DFT results

compound & symmetry & method & remark & formation energy [eV/atom] & experiment \\
\hline
TiTa3 & P4/nmm & PET-MAD-S 1.6 (machine-learned potential) & - & 0.03 & - \\
CaLaS$_2$ & P4/mmm & PBEsol & - & -2.20 & - \\
Mg3HfTi2Zr3Pd3 & Cmm2 & PET-OMat-S (machine-learned potential) & - & -0.37 & - \\
Sr$_2$PbO$_4$ & P2$_1$/m & HSE06 & doubtful: it includes the strain energy of another functional's geometry & -1.87 & Sr2PbO4 (Pbam): formation enthalpy -1565 kJ/mol (powder, 298.15 K, isoperibol solution calorimetry in 6M HCl) \\
Ga$_4$Al$_2$P$_3$As$_3$ & P-4m2 & r2SCAN+D4 & - & -0.54 & - \\
Zn$_2$TiO$_4$ & Imma & r2SCAN+rVV10 & - & -2.39 & Zn2TiO4 (spinel, Fd-3m): formation enthalpy -1652.1 kJ/mol (298.15 K) \\
ScCu3In2O6 & P-3m1 & r²SCAN & - & -1.75 & - \\
Hf$_2$SnGeO$_8$ & Cmm2 & LAK & doubtful: it includes the strain energy of another functional's geometry & -2.89 & - \\
Sc$_2$ZnTiO$_6$ & R-3 & PBEsol & - & -2.95 & - \\
SnSiP$_2$ & I-42d & SCAN+rVV10 & - & 0.07 & - \\
HfIrCuSn & I-4m2 & PET-OMAD-S (machine-learned potential) & - & -0.46 & - \\
ZnPt$_2$Si$_2$ & C2/m & SOGGA11 & - & -0.52 & - \\